{"formula": "indium metal", "sg": "I4/mmm, #139", "case": "+1% strain applied along the [001] axis", "xc": "HSE", "theoretical energy gap [eV]": 0.00, "experimental value": "unstrained In (I4/mmm): band gap = 0 eV (a metal, no gap)"}
{"formula": "C5H5BO4", "sg": "P21/c, #14", "case": "biaxially strained by -1.2% in the (001) plane", "xc": "rVV10", "theoretical energy gap [eV]": 2.29}
{"formula": "Ti2PSb", "sg": "P63/mmc, #194", "case": "-2% strain applied along the [11-20] axis", "xc": "HSE12s", "theoretical energy gap [eV]": 0.00}
{"formula": "RbScTe2", "sg": "R-3m, #166", "xc": "HSE12", "theoretical energy gap [eV]": 1.89}
{"formula": "Y2Hf2Ir3", "sg": "R-3m, #166", "xc": "DFT-LDA", "theoretical energy gap [eV]": 0.00}
{"formula": "Ag6Ge2O7", "sg": "P21", "case": "+2% uniaxial strain along [001], other dimensions held", "xc": "HISS", "theoretical energy gap [eV]": 1.92}
{"formula": "B2 IrAl", "sg": "Pm-3m", "case": "+1.5% biaxial strain in the (111) plane, other dimensions held", "xc": "GW (G0W0 from PBE)", "theoretical energy gap [eV]": 0.00}
{"formula": "argon", "sg": "Fm-3m, #225", "case": "P = 4 GPa", "xc": "r2SCAN+rVV10", "theoretical energy gap [eV]": 10.12, "experimental value": "Ar (solid) at ambient pressure: band gap = 14.15 eV (20 K, from exciton series limit, vacuum ultraviolet reflectance)"}
{"formula": "LaZrNbO6", "sg": "P-31c", "xc": "MS2", "theoretical energy gap [eV]": 4.23}
{"formula": "K2S3", "sg": "Cmc21", "case": "+2.4% uniaxial strain along [100]", "xc": "GW (G0W0 from r2SCAN)", "theoretical energy gap [eV]": 3.22}
{"formula": "In5AlAs3Sb3", "sg": "Amm2", "xc": "GGA-PBEsol", "theoretical energy gap [eV]": 0.00}
{"formula": "InB3N2Sb2", "sg": "Pmm2, #25", "xc": "HSEsol", "theoretical energy gap [eV]": 0.00}